According to PBE, HoTa3WC5 (space group P63mc) has a volume per atom of 11.7 Å^3/atom.
At the r2SCAN level, P4O8 (space group C2/c) shows a volume per atom of 14.4 Å^3/atom.
At the r2SCAN level, LiNb2Ir2Ga2 (space group P-4m2) shows a volume per atom of 16.0 Å^3/atom.
According to r2SCAN, Y3FeO6 (space group R3) has a volume per atom of 13.3 Å^3/atom.
At the r2SCAN level, AcNb4O6 (space group P4/mmm) shows a volume per atom of 12.9 Å^3/atom.
According to r2SCAN, Sm5CuBi3 (space group P-62m) has a volume per atom of 28.2 Å^3/atom.
According to r2SCAN, Hf3W5Si2H10 (space group P4mm) has a volume per atom of 9.6 Å^3/atom.
At the r²SCAN+U level, BiFeO3 (space group Pnma) shows a volume per atom of 13.5 Å^3/atom. In experiments on BiFeO3 (R3c), the volume is 12.48 Å³/atom (diffraction).
According to r2SCAN, Ni3GeP2 (space group Cc) has a volume per atom of 12.7 Å^3/atom.
At the PBE level, CaBiO2I (space group Cmcm) shows a volume per atom of 22.4 Å^3/atom.
At the HSEsol level, Cs2CuSb (space group Cmcm) shows a volume per atom of 42.7 Å^3/atom.
At the HSE06 level, Rb2CuTaS4 (space group Fddd) shows a volume per atom of 29.4 Å^3/atom. In the lab, it shows a volume of 28.19 Å³/atom (diffraction).
At the r2SCAN level, Pd2HgIn (space group Fm-3m) shows a volume per atom of 17.4 Å^3/atom.
At the r²SCAN+rVV10 level, CsLi3Hg2S4 (space group P3m1) shows a volume per atom of 22.1 Å^3/atom.
According to r2SCAN, CaBeVN3 (space group Cc) has a volume per atom of 11.3 Å^3/atom.
At the r²SCAN+U+rVV10 level, Cs3Mo2Br3Cl6 (space group R3m) shows a volume per atom of 30.6 Å^3/atom.
According to r²SCAN+rVV10, Cs2Ba2BiI3 (space group R-3m) has a volume per atom of 50.6 Å^3/atom.
At the rev-vdW-DF2 level, Tl3SI (space group C2/m) shows a volume per atom of 34.0 Å^3/atom.
At the r2SCAN level, Tl2MnFeS4 (space group C2) shows a volume per atom of 24.9 Å^3/atom.
At the r2SCAN level, MnFeIr (space group I4mm) shows a volume per atom of 13.6 Å^3/atom.
At the r2SCAN level, GdNiIn (space group P-62m) shows a volume per atom of 20.4 Å^3/atom.
At the r2SCAN level, BiNi9TeS8 (space group P4/mmm) shows a volume per atom of 15.1 Å^3/atom.
At the r2SCAN level, La2FeReN6 (space group Fm-3m) shows a volume per atom of 11.7 Å^3/atom.
According to r2SCAN, Rb6Mg7Pb5 (space group I4mm) has a volume per atom of 39.0 Å^3/atom.
At the r2SCAN level, CsTaCl6 (space group P312) shows a volume per atom of 37.8 Å^3/atom.
At the PBE level, cubic Laves phase LaAl2 shows a volume per atom of 22.5 Å^3/atom.
According to r²SCAN+rVV10, KPt2Pb (space group R-3m) has a volume per atom of 27.4 Å^3/atom.
According to PBE, Ta3Co2Si2B (space group Cmcm) has a volume per atom of 13.0 Å^3/atom.
At the r²SCAN+rVV10 level, SrCa(SO4)2 (space group Amm2) shows a volume per atom of 13.4 Å^3/atom.
At the r2SCAN level, SrRuSnF (space group P4/nmm) shows a volume per atom of 20.9 Å^3/atom.
According to r2SCAN, LaAcGa2O6 (space group R32) has a volume per atom of 12.1 Å^3/atom.
At the r2SCAN level, SrNiSi3 (space group I4mm) shows a volume per atom of 17.0 Å^3/atom.